DFT results

[WC] Ag₂NiSn in F4̄3m, under uniaxial strain of -1% in the [001] direction: DOS near EF (about ±0.2 eV) = 0.441 states/eV per atom, mean Fermi speed = 7.577 10⁵ m/s, strain energy = 0.121 meV atom⁻¹, axial stress under uniaxial loading (tensile positive) = -0.113 GPa
[GGA-PBE] Ti2V2Si3Ge in Pm, -1.2% uniaxial strain along [100]: calculated band gap = 0.0 eV
[HSE] ordered Hf₀.₅Zr₀.₅S₂ in P3̄m1: calculated band gap = 1.5 eV
[SevenNet-0+D3(BJ) (machine-learned potential)] cadmium chloride, 2D form, uniaxially strained in-plane by +2%, normal to a shortest lattice vector: strain energy = 1.308 meV atom⁻¹, σ2D (uniaxial, tensile positive) = 0.482 N/m
[r²SCAN] Fe2CO in R-3m: net spin moment = 1.0 μB per atom
[PET-OMat-S (machine-learned potential)] TaWNb₂P₄ in Amm2: K0 = 197 GPa
[GGA-PBEsol] CoCu in P63/mmc: cell length a = 2.463 Å, c = 8.338 Å, density = 9.287 g cm⁻³, nearest-neighbor distance averaged over all atoms = 2.463 Å, shortest center-to-vertex distance in the Cu coordination polyhedron = 2.463 Å, longest center-to-vertex distance in the Cu coordination polyhedron = 2.523 Å
[GLLB-SC] ordered Hf₀.₅Ti₀.₅S₂ in P2/m, +2.25% shear deformation between [010] and [001]: calculated band gap = 0.7 eV
[GGA-PBE] ordered Sc₀.₅Al₀.₅N in R3̄m, under biaxial strain of +3.6% in the (101̄0) plane, other dimensions fixed: electron effective mass = 0.38 m_e
[GGA-PBEsol] ZrHf2NbN4 in Cmmm, +2.4% uniaxial strain along [010], other dimensions held: nearest-neighbor distance averaged over all atoms = 2.237 Å, shortest center-to-vertex distance in the Hf coordination polyhedron = 2.239 Å, longest center-to-vertex distance in the Hf coordination polyhedron = 2.295 Å
[r²SCAN] AsTe in Fm3̄m, (111)-plane biaxial strain: +0.5% (remark: doubtful): DOS near EF (about ±0.2 eV) = 0.495 states/eV per atom, mean Fermi speed = 15.32 10⁵ m/s
[PW91] AgAl in R3̄m, under uniaxial strain of -2% in the [11̄00] direction: DOS near EF (about ±0.2 eV) = 0.338 states/eV per atom
[DFT-LDA] BaAl2ZrO6 in P4/mmm (remark: doubtful: it includes the strain energy of another functional's geometry): enthalpy of formation = -3.3 eV per atom
[HSE06+D3(BJ)-ATM] CsRbBi₂F₈ in P2/m: calculated lowest direct band-gap energy E_dir = 6.092 eV
[r²SCAN] In4Te2SeS, sheet (remark: doubtful): conduction band minimum below the vacuum level = 4.0 eV
[SCAN] Pd₂Pt₃ in R3̄m: DOS near EF (about ±0.2 eV) = 1.738 states/eV per atom
[DFT-LDA] TaMoCo₄Ni₂ in Amm2, under biaxial strain of +1.6% in the (010) plane, other dimensions fixed: DOS near EF (about ±0.2 eV) = 0.902 states/eV per atom, DOS spin polarization near EF = -23.51 %, largest local spin magnetic moment μ_spin = 0.170 Bohr magnetons, strain energy = 11.37 meV atom⁻¹, average of the two in-plane principal stresses (tension taken as positive) = 10.10 GPa
[GGA-PBE] ZrWN₂ in P6̄: volume = 12 A^3/atom
[MACE-MPA-0 (machine-learned potential)] α-Sn in Fd-3m, +1% biaxial strain in the (111) plane: volume = 36 A^3/atom [experiment: unstrained Sn (Fd-3m): volume = 34.19 Å³/atom (diffraction)]
[GGA-PBE] MnFeCo₂Ni₄ in Pmm2: DOS near EF (about ±0.2 eV) = 0.898 states/eV per atom, DOS spin polarization near EF = -31.69 %, largest local spin magnetic moment μ_spin = 3.250 Bohr magnetons
[Vashishta (force field)] silica in P1, (001)-plane biaxial strain: +0.5%: strain energy = 0.135 meV atom⁻¹, average of the two in-plane principal stresses (tension taken as positive) = 0.258 GPa
[GGA-PBE] Ba3N in P63/mcm, +1% uniaxial strain along [0001]: cell length a = 7.703 Å, c = 7.127 Å, density = 3.863 g cm⁻³, nearest-neighbor distance averaged over all atoms = 2.744 Å, shortest center-to-vertex distance in the Ba coordination polyhedron = 2.744 Å, longest center-to-vertex distance in the Ba coordination polyhedron = 2.744 Å [experiment: unstrained Ba3N (P63/mcm): a = 7.642, c = 7.05 Å (experimental cell)]
[r²SCAN] InGaPSb in R3m: DOS near EF (about ±0.2 eV) = 0.114 states/eV per atom
[GFN1-xTB (tight binding)] In5Ga2PAs6 in R3m, -1.5% biaxial strain in the (0001) plane: strain energy = 3.400 meV atom⁻¹, average of the two in-plane principal stresses (tension taken as positive) = -1.407 GPa